Calculated properties

Q: What does MS0 give for Sc3CuO (space group Pm-3m)?
A: The mean atomic volume is 16.4 Å^3/atom.

Q: What does r²SCAN+SOC give for SrPdPt3Ag (space group R3m, No. 160)?
A: The mean atomic volume is 18.4 Å^3/atom.

Q: What does r2SCAN give for CaGaAlTe4 (space group P4/nbm, No. 125)?
A: The lowest zone-center optical phonon frequency (negative if imaginary) is 45.10 cm^-1.

Q: What does LDA give for rock-salt strontium monoxide?
A: The mean atomic volume is 16.3 Å^3/atom.
Experimentally, it has a volume of 17.01 Å³/atom (diffraction).